{"compound": "ordered KCl₀.₅Br₀.₅(101̄0) slab", "space_group": "R3̄m, #166", "system": "7.6 Å thick film", "method": "LDA", "valence band maximum below the vacuum level [eV]": 5.20}
{"compound": "ordered Sb₂Se₂.₅S₀.₅", "system": "2D form", "method": "PBEsol", "enthalpy of formation [eV/atom]": -0.22}
{"compound": "orthorhombic ditungsten carbide(001) slab", "system": "7.8 Å thick film", "method": "PBEsol", "vacuum work function [eV]": 4.05, "measured": "W2C (phase not stated): work function = 4.58 eV (Richardson constant 190 A/cm2K2)"}
{"compound": "ordered Hf₀.₅Ti₀.₅O₂(001) slab", "space_group": "P2/c, #13", "system": "10.2 Å thick film", "method": "MACE-MPA-0+D3(BJ) (machine-learned potential)", "remark": "doubtful: this method may have relaxed the cell to another structure than the given one", "γ_surf [J m-2]": 1.69}
{"compound": "RuNiSi", "space_group": "Pm, #6", "system": "nickel-site manganese (site 4 of 4), sublattice concentration 1/8", "method": "PBEsol", "substitutional energy [eV]": 0.50}
{"compound": "Bi₂Sb₂SeTe₅", "system": "antimony-site cadmium (next to 1 Se and 5 Te) in a sheet, sublattice concentration 1/4", "method": "PBE", "remark": "doubtful: it includes the strain energy of another functional's geometry", "substitutional energy [eV]": 0.28}
{"compound": "PtGe2", "space_group": "Pnnm", "system": "(010) surface, 6.2 Å film", "method": "optB88-vdW", "N(E) within ~0.2 eV of EF [states/eV per atom]": 0.572}
{"compound": "TiNbO₄(100) slab", "space_group": "I4̄m2, #119", "system": "5.9 Å thick film", "method": "PBE", "calculated energy band gap [eV]": 0.00}
{"compound": "MnBi₂P₂I₂", "space_group": "R3̄m, #166", "method": "rev-vdW-DF2", "net magnetic moment μ [Bohr magnetons per atom]": 0.71}
{"compound": "LaYTa₂O₈", "space_group": "P2, #3", "system": "neutral interstitial tantalum, 24-atom supercell, referenced to the pure elements", "method": "PBEsol", "ΔEf [eV]": 4.31}
{"compound": "ordered Bi₂S₁.₅Te₁.₅", "space_group": "C2/m, #12", "system": "2D form, 1L nanosheet", "method": "r²SCAN+D4", "calculated energy band gap [eV]": 0.72, "measured": "bulk Bi2S1.5Te1.5 (alloy, R-3m): band gap = 0.2 eV (ARPES at 10-80 K)"}
{"compound": "niobium(110) slab", "system": "14.0 Å thick film", "method": "EAM (force field)", "γ_surf [J m-2]": 2.04, "measured": "Nb (Im-3m): mean surface energy = 2.1 J/m² (high temperature, printed temperature unit doubtful)"}
{"compound": "TiTa2", "space_group": "P-3m1", "system": "(0001) surface, 14.1 Å film", "method": "PBEsol", "nearest-neighbor distance averaged over all atoms [angstrom]": 2.703, "film thickness t from the outermost nuclear positions [angstrom]": 12.43, "minimum atomic pair distance r_min [angstrom]": 2.553}
{"compound": "In₂Ga₄P₃As₃", "space_group": "P3m1, #156", "system": "indium-site tin (next to 4 As), sublattice concentration 1/6", "method": "PBE", "lattice parameter a [angstrom]": 4.069, "cell length c [angstrom]": 20.32, "⟨dNN⟩ (dopant site, 4-fold coordination) [angstrom]": 2.640, "relative change in volume per atom [%]": 0.471}
{"compound": "NbC", "space_group": "P63/mmc", "system": "(0001) surface, 4.4 Å film", "method": "RPBE", "vacuum work function [eV]": 3.38, "measured": "NbC (Fm-3m): work function = 4.02 eV (298 K)"}
{"compound": "MnNiZn₂Te₄", "space_group": "Pmm2, #25", "system": "tellurium-site phosphorus (next to 2 Mn and 2 Zn), biaxial ε∥ = +2% on (001) ≡ {001}_tet, 25% P", "method": "PW91", "remark": "doubtful: the moment doesn't fit the electron count, so bands are partly filled on this k-mesh", "net spin magnetic moment per cell [μB]": 3.235, "maximum atom-resolved spin moment [μB]": 3.803}